Calculations on AlB2-type ScB2 with HSEsol yield a B_0 of 208 GPa. When it is measured, the bulk modulus is 196 GPa (powder, high-pressure X-ray diffraction).
With PBEsol, we obtain for AlB2-type CrB2 (#191) a unit cell dimension a of 2.958 Å and a length of lattice vector c of 2.943 Å. In the lab, CrB2 (P6/mmm) shows a = 2.969 Å (hexagonal).
With revTPSS, we obtain for AgInTe2 (#122) a unit cell dimension a of 6.490 Å and a length of lattice vector c of 12.819 Å. In experiments on it, a = 6.43, c = 12.64 Å (chalcopyrite, polycrystal, X-ray powder diffraction).
With PBEsol, we obtain for Heusler Co2TiAl (#225) an atomic volume of 12.0 Å³ per atom.
Calculations on HgF (#139) with PBE0 yield a calculated E_g of 3.56 eV.
Calculations on Tl2O (#166) with PBE yield a unit cell dimension a of 3.622 Å and a length of lattice vector c of 39.969 Å. Experiment gives it a = 3.516, c = 37.67 Å (trigonal).
With r²SCAN+D3, we obtain for RbInS2 (C2/c) a calculated smallest valence-to-conduction band separation at the same k-point of 2.74 eV.
With PBE, we obtain for sulvanite Cu3VS4 an atomic volume of 20.1 Å³ per atom. As measured, it has a volume of 19.59 Å³/atom (diffraction).